Simulation summary

According to PET-MAD-S 1.6 (machine-learned potential), LaYPt<sub>4</sub>Ga<sub>4</sub> [P4mm] (remark: without LO-TO splitting) has a highest Γ-point phonon frequency of 240 1/cm.

Experimentally, unstrained NbP (non-centrosymmetric body-centred tetragonal (NbAs type), I41md) has a highest zone-centre phonon of 389.2 cm⁻¹ (single crystal, 300 K, polarized micro-Raman). According to DFT (PBEsol), niobium phosphide [P-6m2] (-1.5% (10-10) biaxial strain) (remark: without LO-TO splitting) has a highest Γ-point phonon frequency of 385 1/cm.